DFT results

Q: What does GGA-PBEsol give for Sr2HfSnO6 [I4/m]?
A: The conduction-band effective mass is 0.38 m0.

Q: What does GGA-PBEsol give for monoclinic In2Ga3Sc3N8 [Pm, #6]?
A: The conduction-band effective mass is 0.22 m0.

Task: estimate the PBE+D3(BJ) result for monoclinic TaPt4S10 [C2/m, #12] (-3% biaxial strain in the (100) plane, other dimensions held).
Answer: energy relative to the unstrained structure 19.34 meV per atom and avg. in-plane stress (+ = tension) -5.899 GPa

In the lab, LuAu3Al7 (R-3c) shows a = 7.991 Å (single crystal, 295 K, single-crystal X-ray diffraction).
Q: What does r²SCAN give for rhombohedral LuAu3Al7 [R-3c, #167]?
A: The lattice parameter a is 8.014 Å, the unit-cell edge length c is 20.89 Å, the mass density is 8.184 g/cc, the mean distance to the closest neighbouring atom is 2.629 Å, the smallest first-neighbour distance of lutetium is 3.214 Å and the maximum first-shell bond length around lutetium is 3.343 Å.

Q: What does r²SCAN give for orthorhombic CaRhO3 [Cmcm, #63]?
A: The magnetization M is 0.20 Bohr magnetons per atom.

Q: What does WC give for cubic VFe2Al [Fm-3m, #225] (+2% biaxial strain in the (110) plane, other dimensions held)?
A: The minimum optical phonon frequency ω_min at the Γ point (imaginary modes negative) is 203.7 1/cm.

Q: What does vdW-DF-cx give for orthorhombic Rb2Au2Zr2PN3 [Fmm2, #42]?
A: The conduction-band effective mass is 0.31 m0.

Q: What does GGA-PBEsol give for Y3ScIn4Ga4N12 [P3m1]?
A: The conduction-band effective mass is 0.17 m0.

Task: estimate the GGA-PBEsol result for monoclinic CdZn2O3 [Cm, #8] (-1% uniaxial strain along [010]).
Answer: lattice parameter a 12.40 Å, b lattice parameter 3.287 Å, unit-cell edge length c 8.008 Å, mass density 6.147 g/cc, mean distance to the closest neighbouring atom 1.997 Å and smallest first-neighbour distance of zinc 1.930 Å

Q: What does PET-MAD-S 1.6 (machine-learned potential) give for rhombohedral Os2InZn4Ga [R-3m, #166]?
A: The minimum optical phonon frequency ω_min at the Γ point (imaginary modes negative) is 41.99 1/cm.

Task: estimate the SevenNet-l3i5+D3(BJ) (machine-learned potential) result for trigonal In4TeSeS2 [P3m1, #156] (remark: without LO-TO splitting).
Answer: highest-frequency Γ mode without LO–TO splitting 258 1/cm

Task: estimate the GW (G0W0 from PBE) result for tetragonal LiBiO2 [P4mm, #99] (+1.5% biaxial strain in the (100) plane).
Answer: computed VBM–CBM gap 2.12 eV

Task: estimate the PET-OMat-S (machine-learned potential) result for a 2D form of Bi2S3 (+2% biaxial strain in its plane) (remark: without LO-TO splitting).
Answer: highest-frequency Γ mode without LO–TO splitting 290 1/cm

Task: estimate the PBE+D3(BJ) result for rhombohedral ordered In0.5Ga0.5Se [R3m, #160] (+1% biaxial strain in the (0001) plane).
Answer: computed VBM–CBM gap 0.15 eV

Task: estimate the EAM (force field) result for hexagonal AgTiAl2 [P-6m2, #187] (remark: doubtful: it relaxed to a cell whose proportions differ from the given one's by over 8%).
Answer: minimum optical phonon frequency ω_min at the Γ point (imaginary modes negative) 45.52 1/cm

Task: estimate the SevenNet-l3i5 (machine-learned potential) result for orthorhombic TlPbCl2Br [Pmma, #51].
Answer: minimum optical phonon frequency ω_min at the Γ point (imaginary modes negative) -29.77 1/cm